DFT results

According to HSE06@PBE, Mg3Y2As4 (P-43m, cubic) ((001)-plane biaxial strain: +1.5%, cell clamped out of plane) has a calculated energy gap of 1.98 eV.
At the PBEsol+D3 level, CdZn5S6 (P3m1, trigonal) (biaxially strained by +3% in the (0001) plane) shows a calculated energy gap of 1.57 eV.
According to PBEsol, InAl2BN4 (Pm, monoclinic) (in the GaAl2BN4 lattice) has a calculated energy gap of 2.58 eV.
According to HSE06@PBE, Cd5Pb3Te8 (Cm, monoclinic) has a calculated energy gap of 1.45 eV.
According to HSE06, MgHgIn4S8 (F-43m) (+4.5% biaxial strain in the (110) plane) has a calculated energy gap of 1.29 eV.
According to PBEsol, Pb2SSe (P4/nmm, tetragonal) has a calculated energy gap of 0.16 eV. In experiments on PbS0.5Se0.5 (alloy, Fm-3m), the band gap is 0.33 eV (300 K).
According to PBE, Ta2HfNbCo6Ga2 (P3m1, trigonal) has a calculated energy gap of 0.00 eV.
According to HSE06, GaSb (gallium(III) antimonide) (R-3m, rhombohedral) (P = 2 GPa) has a calculated energy gap of 0.58 eV. Measurements on GaSb (zinc blende, F-43m) at ambient pressure find a band gap of 0.81 eV (0 K, temperature-dependent photoluminescence).
According to PBE, YAl3N4 (Cmmm, orthorhombic) has a calculated energy gap of 1.75 eV.
At the mBJ level, MgCdHgSe3 (P3m1, trigonal) (biaxially strained by +0.8% in the (11-20) plane) shows a calculated energy gap of 1.21 eV.
At the SCAN level, α-PbO2-type titania shows a calculated energy gap of 3.01 eV. In experiments on TiO2 (Pbcn), the optical gap is 3.18 eV (nanostructure, roughly, taken as an indirect gap, at an unstated temperature, by EELS and diffuse reflectance, on a nanocrystalline powder).
At the PBE0 level, Ca4PTaS8 (C2/m) shows a calculated energy gap of 0.73 eV.
According to LDA, Mo3ReS8 (P-6m2, hexagonal) (uniaxial strain ∥ [1-100]: -4.5%, transverse dimensions constant) has a calculated energy gap of 0.00 eV.
According to PBE, WMoN2 (P-3m1, trigonal) ((10-10)-plane biaxial strain: +2.4%, cell clamped out of plane) has a calculated energy gap of 0.00 eV.
According to PBE, alpha-ditantalum carbide (biaxially strained by -1.2% in the (0001) plane) has a calculated energy gap of 0.00 eV. Measurements on unstrained Ta2C (P-3m1) find a band gap of 0 eV (a metal, no gap).
At the vdW-DF-C09 level, Co2InSb (C2/m, monoclinic) ((100)-plane biaxial strain: -4.5%, cell clamped out of plane) shows a calculated energy gap of 0.00 eV.
According to TPSS, Ge2Si3C5 (R3m, rhombohedral) has a calculated energy gap of 1.34 eV.
At the PBE level, Sr2HfZrO6 (P4/mmm) (at 10 GPa) shows a calculated energy gap of 3.69 eV.
According to LDA, LiPdGaF6 (P-31c) has a calculated energy gap of 0.00 eV.
According to revPBE, TaRhCo2 (P4/mmm, tetragonal) has a calculated energy gap of 0.00 eV.
At the HSE06 level, an isolated sheet of Pb2Sn2I7Br (+2% in-plane biaxial strain) shows a calculated energy gap of 2.72 eV.
At the PBE level, HfGe4SiN8 (C2/m, monoclinic) shows a calculated energy gap of 0.89 eV.
At the PBEsol level, Nb2TaRu3 (P4/mmm) shows a calculated energy gap of 0.00 eV.
According to GW (G0W0 from PBE), SnO2 (stannic oxide) (I4_1/amd, tetragonal) (in the TiO2 lattice) has a calculated energy gap of 5.88 eV. In the lab, unstrained SnO2 (phase not stated) shows a band gap of 3.5 eV (before swift heavy ion irradiation).
According to HSE06@PBE, SnGe2Si3N8 (C2/m, monoclinic) (uniaxial strain ∥ [100]: +3.6%, transverse dimensions constant) has a calculated energy gap of 2.18 eV.
At the HSE06 level, BiSbTe3 (Cm, monoclinic) shows a calculated energy gap of 0.36 eV.
According to PBEsol, HfZr3C4 (C2/m) (+3% biaxial strain in the (010) plane) has a calculated energy gap of 0.00 eV.
At the GW (G0W0 from PBE) level, A-type lanthanum(III) oxide shows a calculated energy gap of 5.44 eV. In the lab, it shows a band gap of 5.5 eV (optical edge).
At the PBE+D3 level, SnSiO4 (C2, monoclinic) shows a calculated energy gap of 3.04 eV.
According to PBEsol, In2GaAlSb4 (Pmm2, orthorhombic) (remark: doubtful: the gap is so narrow that the bands may be crossed or inverted) has a calculated energy gap of 0.06 eV.
According to PBE, Si2CO6 (C222, orthorhombic) has a calculated energy gap of 6.03 eV.
At the PBEsol level, SnC (tin monocarbide) (P3m1, trigonal) shows a calculated energy gap of 0.80 eV.